First-principles data

Task: estimate the HSE12s result for Ag3AlS4 (Pc, No. 7).
Answer: calculated electronic band gap 0.00 eV

Q: What does mBJ give for ordered PbHf0.5Ti0.5O3 (P4/mmm, No. 123)?
A: The harmonic mean of the directional hole effective masses is 0.549 m0.

Q: What does PBEsol+U give for CsKUBr6 (F-43m) (remark: doubtful)?
A: The calculated electronic band gap is 0.00 eV.

Task: estimate the HSE06+D3 result for C2H6Hg (P2_1/c, No. 14) (+2.25% shear strain between [001] and [010]) (remark: doubtful).
Answer: harmonic mean of the directional hole effective masses 2.100 m0

Task: estimate the MACE-MPA-0 (machine-learned potential) result for CuInGe2O6 (R3, No. 146).
Answer: incompressibility 134 GPa

Task: estimate the r2SCAN+D3(BJ) result for TaSn2Pt2Te10 (C2/m, No. 12).
Answer: average distance from the Te site to its 3 nearest neighbors 2.841 angstrom

Task: estimate the r2SCAN meta-GGA result for gamma-brass Cu9In4 (at 2.5 GPa) (remark: without LO-TO splitting).
Answer: highest Γ-point phonon frequency 239 1/cm

Q: What does r2SCAN meta-GGA give for Mg4CdHgS6 (P1)?
A: The me* is 0.27 m0.

Task: estimate the DFT (PBEsol) result for MnRhSi2 (P2_1, No. 4) (on the lattice of MnCoSi2).
Answer: average nearest-neighbour interatomic distance 2.263 angstrom and average distance from the Rh site to its 13 nearest neighbors 2.544 angstrom

Q: What does HSE06 hybrid DFT give for ScGaBr6 (Fm-3m, No. 225)?
A: The V/N is 34.7 Å³ per atom.

Task: estimate the HSE06 hybrid DFT result for Cu2HgPbSe2Te2 (C2, No. 5) (on the lattice of Cu2HgGeSe2Te2).
Answer: density of states within about 0.2 eV of the Fermi energy 0.043 states/eV per atom

Q: What does MACE-MPA-0 (machine-learned potential) give for Mn2CrB6 (P6/mmm, No. 191)?
A: The incompressibility is 238 GPa.

Task: estimate the HSE06 hybrid DFT result for Mo3Pt2NiSi3 (P3m1, No. 156).
Answer: incompressibility 198 GPa

Task: estimate the PET-OMat-S (machine-learned potential) result for Ag2ZnSnS4 (P2).
Answer: GH 12.95 GPa, VRH Young's modulus 35.78 GPa, ω_max(Γ) of the simulation cell 320.0 1/cm, relative energy vs. P-42c ordering 97.34 meV/atom, Poisson's ratio νH in the Hill approximation 0.381 and longitudinal wave velocity of the polycrystalline aggregate 3.841 km s⁻¹

Task: estimate the DFT-LDA result for PuSn3 (Pm-3m, No. 221) (remark: not the ground state).
Answer: V/N 23.5 Å³ per atom
In the lab, it shows a volume of 24.81 Å³/atom (diffraction).

Q: What does HSE06 hybrid DFT give for Cu3SbSe4 (Amm2) (remark: doubtful: it includes the strain energy of another functional's geometry)?
A: The relative energy vs. I-42m ordering is 94.01 meV/atom.